We ran r2SCAN meta-GGA on Sb2O2S (space group Pnnm) and found that its volumetric mass density is 5.869 g/cc, its mean distance to the closest neighbouring atom is 2.164 Å, its lattice constant a is 4.192 Å, its unit-cell edge length b is 11.22 Å, its lattice constant c is 3.702 Å and its mean distance d_avg of the 4 nearest atoms from the Sb site is 2.325 Å.
We ran r2SCAN meta-GGA on SrMg3S4 (space group Cmmm) and found that its electron band mass is 0.35 m₀.
We ran PET-OMat-S (machine-learned potential) on CaPdRhGe2 (space group I-4m2) and found that its cell volume per atom is 19 Å^3/atom.
When In6Si5 (space group R-3c, no. 167) is calculated with PET-MAD-S 1.6 (machine-learned potential) (remark: without LO-TO splitting), the maximum zone-center phonon frequency (no LO-TO splitting) is 407 cm^-1.
We ran DFT (PBEsol) on In4Al2As3Sb3 (space group P3m1) (remark: without LO-TO splitting) and found that its maximum zone-center phonon frequency (no LO-TO splitting) is 307 cm^-1.
We ran r2SCAN+D3(BJ) on AgHS (space group Aem2) (+1.5% biaxial strain in the (100) plane, other dimensions held) (remark: doubtful: it relaxed to a cell whose proportions differ from the given one's by over 8%) and found that its theoretical band gap is 2.2 eV.
We ran r2SCAN-L on WSiC2 (space group R3m, no. 160) and found that its theoretical band gap is 0.0 eV.
We ran DFT (PBEsol) on MnRh2Ga (space group Fm-3m, no. 225) (-1.5% strain applied along the [001] axis) (remark: without LO-TO splitting) and found that its maximum zone-center phonon frequency (no LO-TO splitting) is 244 cm^-1.
When BiSb3S4F4 (space group Pm, no. 6) is calculated with r2SCAN+D3(BJ) (remark: doubtful), the hole conductivity effective mass (directional harmonic mean) is 1.622 m₀.
We ran r2SCAN meta-GGA on LiO8 (space group Cm, no. 8) (shear strain of +3% between the [010] and [100] directions) and found that its electronic density of states near the Fermi level (within about 0.2 eV) is 0.282 states/eV per atom, its energy difference ΔE with respect to the unstrained lattice is 0.746 meV/atom and its σ_shear is 0.914 GPa.
We ran vdW-DF3-opt1 on Be2C3 (space group Pnnm, no. 58) and found that its E_form is 0.3 eV/atom.
When YCuTeS (space group Cm, no. 8) is calculated with r2SCAN meta-GGA (remark: doubtful), the electron band mass is 0.68 m₀.
When La4Y2O9 (space group P3m1, no. 156) is calculated with rev-vdW-DF2 (remark: doubtful: it includes the strain energy of another functional's geometry), the E_form is -3.7 eV/atom.
When NaGaPbO4 (space group I-4, no. 82) is calculated with DFT (PBEsol), the E_form is -1.4 eV/atom.
When Al5GaSn (space group P4/mmm, no. 123) is calculated with HSE06 hybrid DFT, the lowest optical phonon frequency at Γ (imaginary shown as negative) is -30.37 cm^-1.
When Mg2YAu2 (space group I4/mmm) is calculated with r2SCAN meta-GGA (remark: without LO-TO splitting), the maximum zone-center phonon frequency (no LO-TO splitting) is 332 cm^-1.
When Ti2Sn (space group I4/mmm, no. 139) (shear strain of +3.6% between the [001] and [100] directions) is calculated with rev-vdW-DF2, the electronic density of states near the Fermi level (within about 0.2 eV) is 1.178 states/eV per atom, the ⟨v_F⟩ is 1.933 10⁵ m/s, the energy difference ΔE with respect to the unstrained lattice is 6.402 meV/atom and the σ_shear is 3.011 GPa.
We ran SG4 on BaCu2Sn2 (space group C2/m, no. 12) and found that its cell volume per atom is 23 Å^3/atom.
When Mg2Zn3Se5 (space group R3m, no. 160) is calculated with DFT (PBEsol), the hole conductivity effective mass (directional harmonic mean) is 0.338 m₀.
We ran r2SCAN+rVV10 on GeBi4Te7 (space group P-3m1) (+4.5% shear strain between [1-100] and [0001]) (remark: without LO-TO splitting) and found that its maximum zone-center phonon frequency (no LO-TO splitting) is 153 cm^-1.
We ran r2SCAN+rVV10 on SrSnC (space group P4/nmm, no. 129) and found that its electronic density of states near the Fermi level (within about 0.2 eV) is 0.308 states/eV per atom.
When Pd3In2 (space group P-3m1) is calculated with HSE06 hybrid DFT, the electronic density of states near the Fermi level (within about 0.2 eV) is 0.410 states/eV per atom.
When SrCo2Al3 (space group P6/mmm) is calculated with r2SCAN meta-GGA, the E_form is -0.2 eV/atom.
When α-SnS (space group Pnma) (-1.5% biaxial strain in the (001) plane) is calculated with r2SCAN meta-GGA, the lattice constant a is 11.18 Å, the unit-cell edge length b is 3.896 Å, the lattice constant c is 4.649 Å, the volumetric mass density is 4.948 g/cc, the mean distance to the closest neighbouring atom is 2.626 Å and the shortest Sn–X distance (X in the first shell) is 2.626 Å. When SnS (Pnma) is measured, a = 11.4, b = 4.091, c = 4.21 Å (diffraction, on the paper's own axes). When unstrained SnS (orthorhombic, Pnma) is measured, the density is 5.08 g/cm³.
We ran HISS on La2TiNbGe2 (space group P-4m2, no. 115) and found that its lowest optical phonon frequency at Γ (imaginary shown as negative) is 84.07 cm^-1.
When BeHg4S4Te (space group R3m, no. 160) is calculated with HSE06 hybrid DFT, the E_form is -0.3 eV/atom.
When CuFeI4 (space group I-4, no. 82) is calculated with HSE06 hybrid DFT (remark: not the ground state), the maximum spin magnetic moment on a single atom is 3.831 μB.
When 15R-SiC (space group R3m) (-0.8% uniaxial strain along [11-20]) is calculated with HSE06 hybrid DFT, the lattice constant a is 3.071 Å, the lattice constant c is 37.73 Å, the volumetric mass density is 3.257 g/cc, the mean distance to the closest neighbouring atom is 1.875 Å, the shortest C–X distance (X in the first shell) is 1.874 Å and the distance from C to its farthest first-shell neighbor is 1.890 Å. Experiment gives unstrained SiC (15R, R3m) a = 3.073, c = 37.7 Å (hexagonal axes) and a density of 3.21 g/cm³.
When MgCu2GeSeTe3 (space group Cm, no. 8) is calculated with r2SCAN meta-GGA (remark: without LO-TO splitting), the maximum zone-center phonon frequency (no LO-TO splitting) is 274 cm^-1.
We ran DFT (PBEsol) on Cd4S3Te (space group P3m1, no. 156) and found that its cell volume per atom is 27 Å^3/atom.
When TiRuAl6 (space group P4/mmm, no. 123) is calculated with HSE06 hybrid DFT, the E_form is -0.4 eV/atom.
When ZnGa2Te4 (zinc gallium telluride) (space group P-42m, no. 111) is calculated with HSE06 hybrid DFT, the theoretical E_g (direct) is 1.440 eV. In the lab, ZnGa2Te4 (defect chalcopyrite, I-4) shows a band gap of 1.35 eV (298 K, structure assignment uncertain).